## Al3Cu2Sc (P6/mmm), Hf atom occupying a Sc lattice site, 16.7% Hf doping
r²SCAN+SOC results
DOS near EF (about ±0.4 eV): 0.300 states/eV per atom

## Al3As3In4P4 (Cm), S atom occupying a P lattice site (site 3 of 4), 1 out of 12
r²SCAN results
remark: doubtful
energy of substitution: 0.39 eV

## Zr3NbC2N2 (P-6m2)
r²SCAN results
length of lattice vector a: 3.193 angstrom
c lattice constant: 10.94 angstrom

## Nb5Si3 (P63/mcm), Bi substituting for Si, 1 in 12
MACE-MPA-0 (machine-learned potential) results
energy of substitution: 2.68 eV

## GeO3Zn (Pnma), Ga atom occupying a Ge lattice site, 1 out of 8
r²SCAN results
length of lattice vector a: 5.091 angstrom
unit-cell parameter b: 7.350 angstrom
c lattice constant: 4.984 angstrom
mean distance between the dopant and its 6 nearest neighbours: 1.970 angstrom
ΔV_atom/V_atom: 0.678 %

## PPdSr(11-20) slab (P-6m2), d_slab = 8.2 Å
SevenNet-0 (machine-learned potential) results
surface energy: 0.74 J/m^2

## CrMn4Nb5 (P4/mmm)
GGA-PBEsol results
stiffness matrix element C13: 135.7 GPa
stiffness matrix element C33: 428.9 GPa
stiffness matrix element C44: 50.23 GPa
largest local magnetic moment (spin contribution): 0.246 μ_B
ν (Hill average): 0.346
longitudinal wave velocity of the polycrystalline aggregate: 6.241 km/s

## Hf4AuSnN2 (P-6m2)
r²SCAN results
length of lattice vector a: 3.258 angstrom
c lattice constant: 14.12 angstrom
density ρ: 13.54 g cm⁻³
average nearest-neighbor distance ⟨dNN⟩: 2.427 angstrom
shortest interatomic distance: 2.236 angstrom

## Sb6SeTe8 (C2/m), sheet, 1 layer
r²SCAN+rVV10 results
remark: doubtful: it includes the strain energy of another functional's geometry
heat of formation: -0.09 eV atom⁻¹

## PdSbSr (P63/mmc), neutral interstitial Sb, 24-atom simulation cell
HSE06 results
remark: doubtful
DOS near EF (about ±0.4 eV): 0.260 states/eV per atom

## Br4H4OS3Zr4 (R3m)
HSE06+D3 results
atomic volume: 17.7 Å^3/atom

## SnTe4Y5 (I4/m), neutral Y monovacancy (next to 2 Sn and 4 Te), 30-site supercell, all Δμ = 0 relative to the elemental phases
r²SCAN+SOC results
remark: doubtful: it includes the strain energy of another functional's geometry
E_form: 1.63 eV

## O8SiTiZr2 (Cmm2)
WC results
calculated widest DOS gap near the Fermi level EF: 2.146 eV
calculated ε(lowest unoccupied) − ε(highest occupied): 2.146 eV

## AsHf2Mg2Sb (Cmcm)
GGA-PBEsol results
longitudinal wave velocity of the polycrystalline aggregate: 4.131 km/s
polycrystalline shear wave velocity: 2.276 km/s
Debye temperature from elastic constants: 273.2 K

## Ga4Rh5Ta (P4/mmm), neutral Rh monovacancy (14-fold site), 40-atom simulation cell
v2-sregTM results
DOS near EF (about ±0.4 eV): 0.394 states/eV per atom

## BaSr2Ca3 (P4/mmm), (110) surface, 9.7 Å film
r²SCAN results
remark: doubtful: the cells may differ in a second way, such as a distortion that only some of them made, so their differences needn't come from the stated change
electron work function: 2.56 eV

## BCoCr(110) slab (Fmmm), d_slab = 3.5 Å
r²SCAN results
remark: doubtful
average nearest-neighbor distance ⟨dNN⟩: 1.990 angstrom
vertical distance between the film's topmost and bottommost nuclei: 2.960 angstrom
shortest interatomic distance: 1.842 angstrom

## Mg2CdZn3S6 (Cm), neutral Cd-on-Mg antisite (site 2 of 2), 24-atom cell
r²SCAN+SOC results
calculated widest DOS gap near the Fermi level EF: 2.583 eV
calculated ε(lowest unoccupied) − ε(highest occupied): 2.583 eV

## BiSSbTe2 (Cm), ultrathin sheet, number of layers: 2
rSCAN results
remark: doubtful
CBM depth below vacuum: 4.10 eV

## Ba2InPd3 (R-3m), neutral antisite Pd on the In sublattice, 24-site supercell, all Δμ = 0 relative to the elemental phases
LDA results
remark: doubtful: it includes the strain energy of another functional's geometry
E_form: -0.04 eV

## Cu4HfY(101) slab (P4/mmm), d_slab = 9.3 Å
AM05 results
electron work function: 3.76 eV

## BeTe2Zn (Cm)
r²SCAN results
calculated widest DOS gap near the Fermi level EF: 2.381 eV
calculated ε(lowest unoccupied) − ε(highest occupied): 2.381 eV

## FeSO4F (C2/c)
GGA-PBEsol results
remark: not the ground state
largest local magnetic moment (spin contribution): 3.982 μ_B
experiment: ordered moment = 4.32 μB (for Fe, at 2 K, by neutron diffraction)

## Zr4IrRh2Co (Pm)
GGA-PBEsol results
atomic volume: 17.3 Å^3/atom